Simulation summary

When trigonal ScYCe2O6 (space group P3m1) (at p = 4 GPa) is calculated with PBE, the largest on-site spin moment is 0.821 μ_B.

When cubic NiO ((001)-plane biaxial strain: +1.2%) is calculated with PBE+U (remark: not the ground state; doubtful), the largest on-site spin moment is 1.808 μ_B. In the lab, unstrained NiO (rock salt, Fm-3m) shows an ordered moment of 2 μB (for Ni).

When Hf2VTiO8 (space group C222) is calculated with HSE06, the largest on-site spin moment is 0.811 μ_B.

We ran PBE on tetragonal Cr2TeO6 (space group P42/mnm) (remark: not the ground state) and found that its largest on-site spin moment is 2.761 μ_B. In the lab, Cr2TeO6 (P42/mnm) shows an ordered moment of 2.45 μB (for Cr, at 4.2 K, by neutron diffraction).